In the lab, Ca1 O6 V2 (C2/m) at ambient pressure shows a static permittivity of 10.2 (powder, microwave dielectric measurement). Within PBE, monoclinic Ca1 O6 V2 [C2/m, monoclinic] (under 1.5 GPa) is found to have a total (electronic + ionic) dielectric constant of 12.
Within PBE, cubic Nb1 Ru2 Ti1 [Fm-3m, cubic] (under 5 GPa) is found to have an atomic volume of 15 Å³/atom.